Calculated properties

compound & symmetry & case & method & remark & result & experiment \\
\hline
KAuS2O8 & P-1 & - & PBEsol & doubtful & conduction-band effective mass 4.24 m_e & - \\
trigonal BrI3Pb2 & #164 & constrained to the Ba2I3Br lattice & MN12-SX & - & calculated Eg^dir 2.292 eV & - \\
hexagonal Se8TaW3 & #187 & uniaxial ε_[11-20] = +2%, ε⊥ = 0 & r2SCAN+D3(BJ) & - & average nearest-neighbor distance 2.544 Å; shortest bond length from W to its first coordination sphere 2.536 Å; first-shell W bond distance (max.) 2.550 Å & - \\
monoclinic As4Ga5InP2 & #6 & under biaxial strain of +1.2% in the (001) plane & PBEsol & - & atomic volume 23.0 Å^3/atom & - \\
trigonal Se6TeV2 & #162 & - & r2SCAN+D3(BJ) & - & density of states N(E) averaged over approximately EF ± 0.2 eV 0.988 states/eV per atom; spin polarization ratio near the Fermi energy 84.92 %; largest atomic spin magnetic moment 1.586 Bohr magnetons & - \\
monoclinic Co2Mn13 & #12 & at 2.5 gigapascals & r2SCAN & doubtful: the cell isn't fully relaxed & atomic volume 12.8 Å^3/atom & - \\
tetragonal AuMg2Pt9 & #123 & - & PBEsol & - & atomic volume 15.1 Å^3/atom & - \\
rhombohedral GePt4Te5 & #166 & - & r2SCAN & - & atomic volume 22.0 Å^3/atom & - \\
trigonal AuLa6Pt2 & #162 & - & r2SCAN & - & density of states N(E) averaged over approximately EF ± 0.2 eV 1.500 states/eV per atom & - \\
BaCa2Sn4 & Immm & - & BLYP+U & - & density of states N(E) averaged over approximately EF ± 0.2 eV 0.455 states/eV per atom & - \\
C4H8N2OS & P21/c & - & rVV10 & without LO-TO splitting & highest optical phonon frequency at Γ 3393 cm-1 & - \\
tetragonal CoMnNi8Pd2 & #107 & - & HSE06 & - & total magnetic moment per atom 1.09 Bohr magnetons per atom & - \\
trigonal S5Se3W2Zr2 & #156 & - & rev-vdW-DF2 & - & atomic volume 21.1 Å^3/atom & - \\
orthorhombic AuInSr & #62 & +2.25% (001) biaxial strain, out-of-plane dimension fixed & MS-PBEl & - & density of states N(E) averaged over approximately EF ± 0.4 eV 0.503 states/eV per atom & - \\
monoclinic Al5Cu4Rh & #12 & under biaxial strain of +4.5% in the (010) plane & PET-OMAD-S (machine-learned potential) & - & atomic volume 14.6 Å^3/atom & - \\
cubic Ir7Sn & #225 & - & SG4 & - & Hill-averaged shear modulus GH 198.0 GPa; aggregate Young's modulus Y (VRH) 498.8 GPa; elastic constant C11 548.0 GPa; elastic constant C12 244.3 GPa; elastic constant C44 236.5 GPa; Voigt-Reuss-Hill Poisson ratio ν_VRH 0.259 & - \\
rhombohedral AuNbPd2 & #166 & constrained to the VPd2Au lattice & r2SCAN & - & elastic constant C13 171.6 GPa; elastic constant C33 415.9 GPa; elastic constant C44 65.28 GPa; Voigt-Reuss-Hill Poisson ratio ν_VRH 0.386; longitudinal wave velocity of the polycrystalline aggregate 4.891 km/s; polycrystalline shear wave velocity 2.108 km/s & - \\
tetragonal I6K2Te & #87 & constrained to the K2TeAt6 lattice & HSE06 & - & calculated Eg^dir 2.575 eV; harmonic mean of the directional hole effective masses 1.092 m_e & - \\
SnF4 & C2/c & at 3 GPa & mBJ & doubtful & harmonic mean of the directional hole effective masses 4.499 m_e & - \\
trigonal CuSn4 & #152 & - & optB88-vdW & - & density of states N(E) averaged over approximately EF ± 0.4 eV 0.457 states/eV per atom & - \\
SmAsO4 & I41/a & +1.6% biaxial strain in the (001) plane & HSE12 & - & total magnetic moment per atom 0.83 Bohr magnetons per atom & - \\
HfZrAg & P4/mmm & - & PET-MAD-S 1.6 (machine-learned potential) & without LO-TO splitting & highest optical phonon frequency at Γ 187 cm-1 & - \\
triclinic As3B4GaPSb & #1 & at 12 gigapascals & mTASK & - & harmonic mean of the directional hole effective masses 0.199 m_e & - \\
Mg2Pt9Ir & P4/mmm & - & optB86b-vdW & - & density of states N(E) averaged over approximately EF ± 0.4 eV 0.972 states/eV per atom; spin polarization ratio near the Fermi energy -0.60 % & - \\
triclinic C14H12N2Se4 & #2 & - & LDA & - & density of states N(E) averaged over approximately EF ± 0.4 eV 0.108 states/eV per atom & - \\
cubic CuMn2O4 & #227 & all spins aligned parallel & SOGGA11 & - & atomic volume 10.1 Å^3/atom & CuMn2O4 (Fd-3m): volume 10.25 Å³/atom (diffraction) \\
tetragonal AgCu8 & #139 & - & MACE-MPA-0 (machine-learned potential) & - & ΔE relative to P-31m -10.72 meV/atom & - \\
VNiPd & Pmmn & - & PBEsol & - & ΔEf -0.25 eV atom⁻¹ & - \\
monoclinic C4H3BrN2 & #14 & - & ωB97X & - & calculated band gap 9.37 eV & - \\
rhombohedral Bi3S4 & #166 & under biaxial strain of -1.6% in the (0001) plane & rVV10 & doubtful & E(ε) − E(0) 3.706 meV/atom & - \\
cubic AuFe4Mo & #216 & under biaxial strain of -2% in the (001) plane & PBEsol & doubtful & density of states N(E) averaged over approximately EF ± 0.2 eV 0.883 states/eV per atom; spin polarization ratio near the Fermi energy -19.76 %; largest atomic spin magnetic moment 1.672 Bohr magnetons; E(ε) − E(0) 12.09 meV/atom; half-trace of the in-plane stress tensor (compression negative) -8.011 GPa & - \\
monoclinic RbSc5Se4Te4 & #8 & under biaxial strain of +3.6% in the (001) plane & r2SCAN & - & calculated band gap 1.11 eV & - \\